Simulation summary

Formula	Symmetry	Theory	Result	experiment
dolomite-type BaTi(BO3)2	-	r2SCAN+rVV10	heat of formation -3.1 eV/atom	-
PbV2O6	C2/m, No. 12	G0W0 with spin-orbit coupling	calculated energy gap 3.0 eV	PbV2O6 (Pnma): band gap = 2.6 eV